Calculated properties

trigonal PtSTe (11-20) surface (P3m1, #156), t_film = 3.8 Å
functional: r2SCAN
calculated smallest direct gap: 0.969 eV

cubic BaSrZr2O6 (Fm-3m, #225)
functional: PBE
remark: doubtful
direction-averaged hole mass mh (harmonic mean): 1.211 m0

ilmenite-type MgGeO3 (R-3), (11-20) surface, 9.9 Å film
functional: HSE06@PBE
ionization energy: 8.3 eV

hexagonal Ge3Si3N8 (P-6, #174), Al incorporated on the Ge sublattice, 8.33% Al doping
functional: PBEsol
lattice parameter a: 7.851 angstrom
lattice constant c: 2.991 angstrom
average distance from the dopant site to its 4 nearest neighbors: 1.844 angstrom
change in cell volume per atom: 0.167 %

tetragonal ZrCuSiP (100) surface (P4/nmm, #129), t_film = 7.1 Å
functional: LDA
electron work function: 4.8 eV

triclinic ZrGeSi2N4O2 (P1, #1)
functional: HSE06@PBE
calculated VBM–CBM gap: 5.0 eV

TiNbGeSi3 (C2)
functional: PBEsol
average DOS within approximately ±0.2 eV of the Fermi level: 0.262 states/eV per atom

NbW3Se8 (Pmm2), P substituting for Se (site 1 of 4), 12.5% P
functional: rev-vdW-DF2
average DOS within approximately ±0.4 eV of the Fermi level: 0.492 states/eV per atom

rhombohedral yttrium orthoaluminate (11-20) surface (R-3c, #167), t_film = 7.9 Å
functional: optB88-vdW
remark: doubtful: it includes the strain energy of another functional's geometry
surface energy: 1.7 J m⁻²

monoclinic Si5GeN8 (Pm, #6)
functional: PBE
calculated VBM–CBM gap: 3.9 eV

Sc2BiO4Br, thin (101)-oriented layer, film thickness ~7 Å, plane indexed on the ordered lattice
functional: HSEsol
EA: 2.2 eV

orthorhombic Ga2AlSbAs2 (Imm2, #44)
functional: HSE06
calculated VBM–CBM gap: 1.3 eV

HfTi2C3 (P-3m1), neutral Ti vacancy, 24-atom cell
functional: PBEsol+U
average DOS within approximately ±0.4 eV of the Fermi level: 0.280 states/eV per atom

orthorhombic HgZn2SeTe2 (100) surface (Imm2, #44), t_film = 8.6 Å
functional: PBE
remark: doubtful: it includes the strain energy of another functional's geometry
surface energy: 0.2 J m⁻²

rhombohedral MgSnBi2 (11-20) surface (R3m, #160), t_film = 9.7 Å
functional: PBE
EA: 4.3 eV

cubic Mo12IrRhNi2 (Fm-3, #202)
functional: SevenNet-0 (machine-learned potential)
bulk modulus K: 264 GPa

rhombohedral SnPt2Se6 (R-3, #148)
functional: r²SCAN+rVV10
average DOS within approximately ±0.4 eV of the Fermi level: 0.132 states/eV per atom

cubic Li2PdGa (110) surface (F-43m, #216), t_film = 12.8 Å
functional: r2SCAN
remark: doubtful: it includes the strain energy of another functional's geometry
surface energy: 1.0 J m⁻²

rhombohedral Y2ScInN4 (R3m, #160)
functional: PBEsol
CBM effective mass: 0.37 m0

C14 NbFe2 (10-10) surface, t_film = 8.1 Å
functional: LDA
electron work function: 4.1 eV

2H-WTe2 (P63/mmc)
functional: HSE06@PBE
remark: doubtful: the step to a band edge, which was taken from another method's bands, may not hold here
calculated VBM–CBM gap: 1.2 eV
experiment: WTe2 (1T' monolayer, Pmn21): band gap = 0.06 eV (monolayer, film, ARPES)

tetragonal LaYGa2O6 (I-42m, #121)
functional: MACE-MPA-0 (machine-learned potential)
maximum zone-centre phonon frequency ω_max of the modelled cell: 697.6 cm-1

Hf3TiC4 (Pm-3m)
functional: r2SCAN
lattice parameter a: 4.572 angstrom

trigonal MgCdZnO3 (11-20) surface (P3m1, #156), t_film = 8.3 Å
functional: PBEsol
calculated VBM–CBM gap: 1.2 eV

Ni3Ga2Sn2 (C2/m)
functional: PBE
average DOS within approximately ±0.2 eV of the Fermi level: 0.336 states/eV per atom

rhombohedral HfTaC2 (R-3m, #166), neutral C vacancy (next to 6 Hf), 32 atoms per supercell
functional: WC
average DOS within approximately ±0.4 eV of the Fermi level: 0.274 states/eV per atom

monoclinic LiAsSe2 (C2/m, #12)
functional: PBEsol
lowest ω_opt(Γ) (< 0 if imaginary): 68.34 cm-1

monoclinic SnGeSi (Cm, #8)
functional: HSE06
remark: doubtful: the step to a band edge, which was taken from another method's bands, may not hold here
calculated smallest direct gap: 0.676 eV

orthorhombic TiTaAl4 (Amm2, #38), Zr incorporated on the Ti sublattice, 25% Zr doping
functional: PBE
average DOS within approximately ±0.4 eV of the Fermi level: 0.428 states/eV per atom

trigonal zinc germanium nitride (P3m1, #156), Fe incorporated on the Ge sublattice, 1-in-9 replacement
functional: LDA
remark: doubtful: the moment doesn't fit the electron count, so bands are partly filled on this k-mesh
M_tot per cell: 4.24 μB
max. atomic spin moment ms: 3.510 μB

trigonal GaAl5N3As3 (P3m1, #156), neutral N vacancy (site 2 of 3), supercell size: 48 atoms, reference: pure elements
functional: r2SCAN
formation enthalpy: 3.6 eV

trigonal GaAl2As2P (P3m1, #156), neutral P-on-Ga antisite, supercell size: 24 atoms, reference: pure elements
functional: WC
remark: doubtful: it includes the strain energy of another functional's geometry
formation enthalpy: 2.2 eV